According to r²SCAN+U, scheelite-type EuMoO4 has a cell volume per atom of 13.7 A^3/atom. According to r2SCAN, tetragonal ZrPd6Zn (P4/mmm) has a cell volume per atom of 15.3 A^3/atom. At the r²SCAN+rVV10 level, monoclinic SrTeO4 (P21/c) shows a cell volume per atom of 15.0 A^3/atom. Experiment gives SrTeO4 (Pbcn) a volume of 15.40 Å³/atom (295 K, diffraction). According to r2SCAN, monoclinic MgNiSi2 (P21/m) has a cell volume per atom of 14.7 A^3/atom. At the HSE06 level, orthorhombic ZrSnSe4 (Imm2) shows a cell volume per atom of 28.4 A^3/atom. At the r²SCAN+U level, Cs2LiMnO4 (Cmc21) shows a cell volume per atom of 18.5 A^3/atom. At the r2SCAN level, hexagonal ErAgGe (P-62m) shows a cell volume per atom of 20.1 A^3/atom. In experiments on it, the volume is 20.03 Å³/atom (diffraction). At the PBEsol level, monoclinic Cu2TiTe3 (C2/m) shows a cell volume per atom of 22.4 A^3/atom. When Cu2TiTe3 (C2/m) is measured, the volume is 22.98 Å³/atom (diffraction). According to r²SCAN+rVV10, rhombohedral Rh2Cu3 (R-3m) has a cell volume per atom of 12.4 A^3/atom. According to r2SCAN, orthorhombic Ho3Al4 (Immm) has a cell volume per atom of 22.4 A^3/atom. At the r2SCAN level, Hf3Te (Pm-3m) shows a cell volume per atom of 21.3 A^3/atom. At the r2SCAN level, trigonal Sr2Cd6In (P-3m1) shows a cell volume per atom of 26.4 A^3/atom. According to r2SCAN, rhombohedral BiSc4Te3 (R-3m) has a cell volume per atom of 25.9 A^3/atom. At the r2SCAN level, monoclinic NaDyO2 (C2/c) shows a cell volume per atom of 13.6 A^3/atom. According to r2SCAN, orthorhombic VNi2P3 (Pmc21) has a cell volume per atom of 12.2 A^3/atom. According to r²SCAN+rVV10, GeSi3Te4 (R3m) has a cell volume per atom of 25.5 A^3/atom. According to r2SCAN, trigonal Sm2O2(CN2) (P-3m1) has a cell volume per atom of 15.0 A^3/atom. According to r²SCANh, hexagonal SrBe3O4 (P-62c) has a cell volume per atom of 10.1 A^3/atom. When it is measured, the volume is 10.21 Å³/atom (diffraction). At the r²SCAN+rVV10 level, CdBi2 (P-3m1) shows a cell volume per atom of 30.6 A^3/atom. According to r²SCANh, tetragonal CdIn2SnAs4 (I-42m) has a cell volume per atom of 28.2 A^3/atom. At the r2SCAN level, rhombohedral Cs4BaI5 (R-3m) shows a cell volume per atom of 54.5 A^3/atom. At the HSE06 level, cubic La2O3 (Ia-3) shows a cell volume per atom of 18.3 A^3/atom. In the lab, it shows a volume of 18.62 Å³/atom (diffraction). At the r2SCAN level, tetragonal LaAgHg5 (P4/mmm) shows a cell volume per atom of 25.6 A^3/atom. At the r²SCANh level, RbCuO2 (Cmcm) shows a cell volume per atom of 19.3 A^3/atom. As measured, it has a volume of 19.50 Å³/atom (diffraction).